Task: estimate the HSE06 result for MgZrN2 (I41/amd).
Answer: computed Eg (direct) 1.60 eV and computed band gap with SOC 1.57 eV

Q: What does HSE06 give for rhombohedral Ba2PtSe (R-3m)?
A: The computed Eg (direct) is 2.14 eV and the computed band gap with SOC is 1.91 eV.

Q: What does r2SCAN+U give for trigonal MnTiV4O14 (P-3)?
A: The computed Eg (direct) is 2.48 eV.

Q: What does r2SCAN+rVV10 give for triclinic Sb4(AsN2)(N3)11 (P1)?
A: The computed Eg (direct) is 1.86 eV.

Task: estimate the HSE06 result for rhombohedral CdAlSbSe (R3m).
Answer: computed Eg (direct) 1.27 eV

Task: estimate the HSE06 result for Ca3TeSe2 (Pmmn).
Answer: computed Eg (direct) 2.31 eV and computed band gap with SOC 2.14 eV

Task: estimate the r2SCAN+rVV10 result for hexagonal Ca3Mg2Te5 (P63/mmc).
Answer: computed Eg (direct) 2.87 eV

Q: What does HSE06 give for CsGaSe2 (C2/c)?
A: The computed Eg (direct) is 3.54 eV and the computed band gap with SOC is 3.50 eV.

Task: estimate the HSE06 result for rhombohedral boron arsenide (R-3m).
Answer: computed Eg (direct) 2.89 eV and computed band gap with SOC 0.87 eV
In the lab, BAs (cubic (zinc blende), F-43m) shows a band gap of 1.82 eV (single crystal, 300 K, UV-visible absorption). In the lab, BAs (zinc blende, F-43m) shows a smallest direct gap of 4.12 eV (300 K, spectroscopic ellipsometry).

Task: estimate the HSEsol result for SrCaScGaO5 (Cm).
Answer: computed Eg (direct) 4.50 eV, computed band gap with SOC 4.50 eV, mass per unit volume 4.49 g cm⁻³ and energy above the convex hull of competing phases 25 meV atom⁻¹

Q: What does r2SCAN+rVV10 give for CsVO2Cl2 (Pnma)?
A: The computed Eg (direct) is 3.42 eV.

Q: What does HSE06 give for orthorhombic Rb3ScAs2 (Ibam)?
A: The computed Eg (direct) is 1.19 eV and the computed band gap with SOC is 1.18 eV.

Q: What does HSE06 give for hexagonal RbSnP (P63mc)?
A: The computed Eg (direct) is 1.20 eV and the computed band gap with SOC is 1.19 eV.

Task: estimate the HSE06 result for orthorhombic KGdOF2 (Pnma).
Answer: computed Eg (direct) 4.50 eV

Q: What does HSE06 give for tetragonal Ba2MgH2S2 (I4/mmm)?
A: The computed Eg (direct) is 3.60 eV, the computed band gap with SOC is 3.39 eV, the mass per unit volume is 4.01 g cm⁻³ and the energy above the convex hull of competing phases is 7 meV atom⁻¹.

Task: estimate the HSE06 result for rhombohedral ordered CdSe0.2S0.8 (R3m).
Answer: computed Eg (direct) 1.71 eV and computed band gap with SOC 1.59 eV